Task: estimate the HSE06 result for Ba2ZrTe2Se2 (Pbam).
Answer: calculated minimum direct band gap 1.27 eV

Q: What does HSE06 give for K2NaMoO3F3 (R3)?
A: The calculated minimum direct band gap is 5.37 eV.

Task: estimate the HSE06 result for InIrS3 (R-3).
Answer: calculated minimum direct band gap 1.93 eV

Task: estimate the r2SCAN+U result for CsKTi4V6O24 (R-3).
Answer: calculated minimum direct band gap 2.90 eV

Q: What does HSE06 give for orthorhombic ZnIn$_{2}$SnN$_{4}$ (zinc indium tin nitride) (Pmn2$_{1}$, orthorhombic)?
A: The calculated minimum direct band gap is 1.02 eV.

Task: estimate the HSE06 result for orthorhombic As1 Cd2 In1 S2 (Cmc2$_{1}$, orthorhombic).
Answer: calculated minimum direct band gap 0.62 eV and mass density 4.98 g/cc

Q: What does HSE06 give for KCu2ScB2S6 (P63/m)?
A: The calculated minimum direct band gap is 2.66 eV, the mass density is 2.65 g/cc and the signed distance to the hull of all other phases (positive above) is 34 meV per atom.

Q: What does HSE06 give for tetragonal AuGaTe$_{2}$ (gold gallium telluride) (I-42d, tetragonal)?
A: The calculated minimum direct band gap is 0.28 eV.

Q: What does HSE06+D3 give for tetragonal Ag$_{2}$CdSnTe$_{4}$ (silver cadmium tin telluride) (I-42m, tetragonal)?
A: The calculated minimum direct band gap is 0.70 eV, the calculated fundamental gap including spin–orbit effects is 0.46 eV, the mass density is 6.18 g/cc and the signed distance to the hull of all other phases (positive above) is 51 meV per atom.

In experiments on Y2W3O12 (Pbcn), the density is 4.4 g/cm³.
Q: What does r2SCAN0 give for Y2W3O12 (Pba2)?
A: The calculated minimum direct band gap is 6.97 eV, the mass density is 5.42 g/cc and the signed distance to the hull of all other phases (positive above) is 20 meV per atom.

Task: estimate the r²SCAN result for monoclinic Ag1 Ca1 O8 Re1 W1 (P2/c, monoclinic).
Answer: calculated minimum direct band gap 2.53 eV

Task: estimate the HSE06 result for tetragonal CdBe$_{5}$Se$_{6}$ (cadmium beryllium selenide) (P-4m2, tetragonal).
Answer: calculated minimum direct band gap 2.47 eV, calculated fundamental gap including spin–orbit effects 2.38 eV, mass density 4.66 g/cc and signed distance to the hull of all other phases (positive above) 45 meV per atom

Task: estimate the HSE06 result for hexagonal WO$_{2}$ (tungsten oxide) (P6$_{3}$/mmc, hexagonal).
Answer: calculated minimum direct band gap 2.29 eV

Q: What does HSE06 give for monoclinic InTa$_{3}$O$_{8}$ (indium tantalum oxide) (Cm, monoclinic)?
A: The calculated minimum direct band gap is 1.39 eV, the mass density is 7.99 g/cc and the signed distance to the hull of all other phases (positive above) is 112 meV per atom.

Experimentally, GaS (3-layer polytype, R3m) has a band gap of 2.53 eV (nanostructure, optical). Experimentally, GaS (P63/mmc) has a density of 3.86 g/cm³ (298 K). Experimentally, GaS (phase not stated) has a smallest direct gap of 3.05 eV (single crystal, 77 K).
Q: What does HSE06+D3 give for rhombohedral GaS (gallium sulfide) (R3m, rhombohedral)?
A: The calculated minimum direct band gap is 2.71 eV, the calculated fundamental gap including spin–orbit effects is 2.18 eV, the mass density is 4.06 g/cc and the signed distance to the hull of all other phases (positive above) is -86 meV per atom.

Q: What does r2SCAN+U+rVV10 give for V2WO6 (P42/mnm)?
A: The calculated minimum direct band gap is 0.95 eV.

Task: estimate the HSE06 result for Zn2GaO2N (P3m1).
Answer: calculated minimum direct band gap 2.28 eV, calculated fundamental gap including spin–orbit effects 2.27 eV, mass density 5.82 g/cc and signed distance to the hull of all other phases (positive above) 15 meV per atom

Task: estimate the HSE06 result for rhombohedral La3 Mg2 O14 Sb3 (R-3m, rhombohedral).
Answer: calculated minimum direct band gap 4.61 eV

In the lab, Ca2CdAs2 (Cmc21) shows a band gap of 1.0 eV (UV/vis absorption).
Q: What does HSE06 give for orthorhombic Ca$_{2}$CdAs$_{2}$ (calcium cadmium arsenide) (Cmc2$_{1}$, orthorhombic)?
A: The calculated minimum direct band gap is 1.55 eV, the mass density is 4.43 g/cc and the signed distance to the hull of all other phases (positive above) is -48 meV per atom.

Task: estimate the HSE06 result for monoclinic P4 Se3 (P2$_{1}$/m, monoclinic).
Answer: calculated minimum direct band gap 2.65 eV

Q: What does HSE06 give for Cd6Sn5As12 (I-43m)?
A: The calculated minimum direct band gap is 0.87 eV.

Q: What does r2SCAN+U give for cubic Cu$_{3}$MoO$_{6}$ (copper molybdenum oxide) (Pa-3, cubic)?
A: The calculated minimum direct band gap is 1.87 eV.

Q: What does HSE06 give for RhTa13O34 (P-1)?
A: The calculated minimum direct band gap is 3.41 eV.

Q: What does HSEsol give for monoclinic CsIn$_{3}$Te$_{4}$ (cesium indium telluride) (C2/c, monoclinic)?
A: The calculated minimum direct band gap is 1.57 eV, the calculated fundamental gap including spin–orbit effects is 1.46 eV, the mass density is 5.07 g/cc and the signed distance to the hull of all other phases (positive above) is 65 meV per atom.